1. Nb2WMo2 (C2/m), +2.4% uniaxial strain along [010]: GGA-PBEsol D(E) averaged from about 0.2 eV below to about 0.2 eV above EF 0.534 states/eV per atom, elastic strain energy 6.443 meV/atom, stress along the uniaxial loading direction (positive for tension) 5.627 GPa
2. CdZnO₂ (P4̄m2, #115): r2SCAN+rVV10 atomic volume 13.7 A^3/atom
3. α-quartz GeO₂ (P3₂21, #154): PBE0@PBE computed direct band gap 6.128 eV; vs experimental value: band gap 6.6 eV (hexagonal, quartz type)
4. willemite-II Si3N4 (I-43d), at 10 GPa: GGA-PBE computed direct band gap 4.337 eV; vs experimental value: Si3N4 (Fd-3m) at ambient pressure: band gap 5.05 eV
5. Cs₄GaVCl₁₂ (R3̄m, #166): GGA-PBEsol atomic volume 29.1 A^3/atom
6. AlP (P6₃/mmc, #194): B3LYP computed direct band gap 2.152 eV; vs experimental value: AlP (F-43m): smallest direct gap 3.6 eV (298 K, at zone centre)
7. CuSnO₂, nanosheet, uniaxial ε = -1% along the shortest lattice translation: PBE+D3(BJ)+U elastic strain energy 0.654 meV/atom, uniaxial membrane stress (negative in compression) -0.546 N/m
8. Na₆NI₃ (Fm3̄m, #225): PET-MAD-S 1.6 (machine-learned potential) ΔHf -0.88 eV atom⁻¹
9. Pt₃NiGe₂Si₂ (Pm, #6), (001)-plane biaxial strain: -3%: GGA-PBEsol D(E) averaged from about 0.2 eV below to about 0.2 eV above EF 0.320 states/eV per atom, elastic strain energy 21.88 meV/atom, mean biaxial stress (tension positive) -7.948 GPa
10. Ge₂Bi₂S₅ (Cm, #8): r²SCAN direction-averaged hole mass mh (harmonic mean) 0.605 mₑ
11. TiHfCN (P3m1, #156): TPSS (remark: doubtful: it includes the strain energy of another functional's geometry) ΔHf -0.85 eV atom⁻¹
12. WTiTe₄, nanosheet: GGA-PBE work function 4.88 eV
13. HfSSe, nanosheet: GGA-PBEsol (remark: without LO-TO splitting) highest Γ-point phonon frequency 310 cm-1
14. ZrPtGe (F-43m), at 2 GPa: PBE0 computed energy gap 2.35 eV
15. YAlO₃ (R32, #155): r²SCAN conduction-band effective mass 0.56 mₑ
16. HfVN2 (P-6m2), +2.4% biaxial strain in the (0001) plane: PW91 computed energy gap 0.00 eV
17. NbWSSe₃ (P3m1, #156): r2SCAN+D3(BJ) D(E) averaged from about 0.2 eV below to about 0.2 eV above EF 0.470 states/eV per atom
18. Ga5P4As (Cm): GFN1-xTB (tight binding) modulus of rigidity (Hill average) 37.22 GPa, Hill Young's modulus EH 94.12 GPa, Poisson's ratio (Hill) 0.265, empirical Vickers hardness estimate 5.620 GPa, longitudinal sound velocity vl (polycrystalline) 5.394 km/s, transverse sound velocity vt of the polycrystalline aggregate 3.052 km/s
19. MgSc₂HfO₆ (P3̄m1, #164): r²SCAN (remark: doubtful) direction-averaged hole mass mh (harmonic mean) 5.258 mₑ
20. MnFe₃ (Pmm2, #25), (010)-plane biaxial strain: +0.8%: MEAM (force field) atomic volume 12.0 A^3/atom
21. Ti2N2O (Cmc21), -1% uniaxial strain along [100]: GGA-PBE (remark: doubtful: the k-points may have missed a band edge, or a crossing of bands) conduction-band effective mass 0.94 mₑ
22. LiFeS₂O₈ (C2/m, #12), (100)-plane biaxial strain: -0.75%: GGA-PBEsol atomic volume 11.4 A^3/atom
23. NaTlSb₂Se₄ (C2/m, #12), +2% [001] uniaxial strain, lateral dimensions fixed: GGA-PBEsol elastic strain energy 2.220 meV/atom, stress along the uniaxial loading direction (positive for tension) 1.367 GPa
24. cinnabar-type CdTe (P3₂21, #154): LDA+SOC bulk modulus B0 50 GPa; vs experimental value: CdTe (zincblende, F-43m): bulk modulus 42 GPa (powder, high-pressure XRD)